Calculated properties

SnPbSSe (space group R3m, No. 160)
functional: B3PW91
remark: doubtful: the step to a band edge, which was taken from another method's bands, may not hold here
calculated band gap E$_{g}$: 0.19 eV

Hf$_{2}$ZrSe$_{3}$Te$_{3}$ (space group Cm, No. 8), -1% uniaxial strain parallel to [010]
functional: PBE+D3(BJ)
distance from Hf to its farthest first-shell neighbor: 2.882 angstrom
average Poisson strain: 0.210 %

LiDySe$_{2}$ (space group R-3m, No. 166)
functional: GGA-PBEsol
remark: doubtful
DOS near E$_{F}$ (about ±0.2 eV): 1.393 states/eV per atom

cubic perovskite PbSnO$_{3}$ (space group Pm-3m, No. 221), under an applied pressure of 3 GPa
functional: SevenNet-l3i5 (machine-learned potential)
remark: without LO-TO splitting
highest phonon wavenumber at q = 0 (without LO–TO splitting): 654 cm⁻¹

CaAl$_{2}$HfO$_{6}$ (space group R32, No. 155), under an applied pressure of 9 GPa
functional: GGA-PBEsol
calculated smallest direct gap: 3.972 eV

GeSiN$_{2}$O (space group Cm, No. 8), (100) in-plane biaxial strain of -0.75%
functional: HSE
calculated band gap E$_{g}$: 5.39 eV

TaCoAl$_{2}$ (space group Fmmm, No. 69), +0.8% uniaxial strain parallel to [010]
functional: PET-OMat-S (machine-learned potential)
volume: 14.8 A^3/atom

RuNi3Ge2Si2 (space group Pm)
functional: LDA (VWN)
DOS near E$_{F}$ (about ±0.2 eV): 0.256 states/eV per atom

SrGa$_{2}$As$_{2}$ (space group P2$_{1}$/c, No. 14), (001) in-plane biaxial strain of -3%
functional: revPBE+D3(BJ)
remark: doubtful: the k-points may have missed a band edge, or a crossing of bands
calculated smallest direct gap: 1.361 eV

TiMoTe$_{4}$, isolated sheet, uniaxially strained by +2% along a shortest lattice vector
functional: LDA
calculated band gap E$_{g}$: 0.00 eV

wurtzite BN
functional: PBE0@PBE
calculated band gap E$_{g}$: 7.24 eV
measured: BN (hexagonal, P63/mmc): band gap = 6.4 eV (approximate)

VMn$_{3}$O$_{8}$ (space group C2/m, No. 12)
functional: PET-OMat-S (machine-learned potential)
volume: 9.9 A^3/atom

HfTiS2Se2, sheet, +2.4% uniaxial strain along a shortest lattice vector
functional: GGA-PBE
unit-cell parameter a: 3.687 angstrom
cell parameter along the b axis: 6.198 angstrom
mean distance to the closest neighbouring atom: 2.515 angstrom
out-of-plane distance between the outermost atoms: 2.997 angstrom
minimum distance from Se to its nearest neighbors: 2.557 angstrom
distance from Se to its farthest first-shell neighbor: 2.703 angstrom

CaC2-type LaC$_{2}$, under an applied pressure of 8 GPa
functional: SevenNet-0 (machine-learned potential)
lowest optical-branch frequency at the BZ center (negative for an imaginary mode): 216.2 cm⁻¹

TiMoP (space group Pmn2$_{1}$, No. 31), biaxially strained by +2.4% in the (001) plane, cell otherwise fixed
functional: PET-MAD-S 1.6 (machine-learned potential)
strain energy: 18.70 meV per atom
average in-plane stress (tensile positive): 9.891 GPa

BrF$_{3}$ (space group Cmc2$_{1}$, No. 36)
functional: rev-vdW-DF2
volume: 15.7 A^3/atom
measured: volume = 16.07 Å³/atom (diffraction)

AlN (space group P-6m2, No. 187)
functional: vdW-DF-C09
K$_{0}$: 120 GPa
measured: AlN (wurtzite, P63mc): bulk modulus = 208 GPa (powder, high-pressure XRD)

PdTaNbS$_{6}$, isolated sheet, in-plane ε$_{xx}$ = ε$_{yy}$ = +1%
functional: GGA-PBEsol
DOS near E$_{F}$ (about ±0.2 eV): 0.167 states/eV per atom
strain energy: 1.975 meV per atom
average in-plane stress σ$_{2D}$ (+ tensile, − compressive): 1.086 N/m

In$_{3}$GaAlP$_{2}$As$_{3}$ (space group Cm, No. 8)
functional: rSCAN
calculated band gap E$_{g}$: 0.84 eV

YSe (space group Fm-3m, No. 225), in the unit cell of YTe
functional: LDA
DOS near E$_{F}$ (about ±0.2 eV): 0.631 states/eV per atom
average v$_{F}$: 6.951 10⁵ m/s

InAlSb$_{2}$ (space group P-4m2, No. 115)
functional: PBE+D3(BJ)
effective mass of electrons: 0.04 m_e

Cd$_{2}$Sn$_{4}$S$_{3}$Se$_{3}$ (space group P2/m, No. 10)
functional: GGA-PBEsol
volume: 23.8 A^3/atom

In$_{5}$P$_{3}$As$_{2}$ (space group Cm, No. 8), -2.4% uniaxial strain parallel to [010]
functional: r²SCAN
unit-cell parameter a: 14.07 angstrom
cell parameter along the b axis: 4.133 angstrom
cell parameter along the c axis: 10.41 angstrom
volumetric mass density: 5.119 g/cm³
mean distance to the closest neighbouring atom: 2.566 angstrom
minimum distance from As to its nearest neighbors: 2.612 angstrom

monoclinic ZrO$_{2}$
functional: WC
remark: doubtful: it includes the strain energy of another functional's geometry
energy difference ΔE with respect to the fluorite structure: -46.10 meV per atom